Simulation summary

cubic cesium sodium europium bromide (Cs₂NaEuBr₆) (Fm3̄m) by PBE => largest atomic magnetic moment 6.31 Bohr magnetons, magnetization 0.18 T, absolute spin polarisation at the Fermi level 100 %, energy of the lowest non-ferromagnetic order relative to the ferromagnetic state 14 meV per magnetic atom
hexagonal barium fluoride by HSE06 => calculated direct gap E_g^dir 8.17 eV [observed: BaF2 (Fm-3m): smallest direct gap 11.0 eV (far-UV reflectance)]
monoclinic IrTeBr (C2/m) by r2SCAN+rVV10 => ρ 8.53 g/cc, energy relative to competing phases 45 meV atom⁻¹, cohesive energy E_c 4.16 eV/atom
monoclinic calcium zirconium oxide (Ca₂Zr₃O₈) (P2₁) by r2SCAN => net spin moment 0.0 μB per atom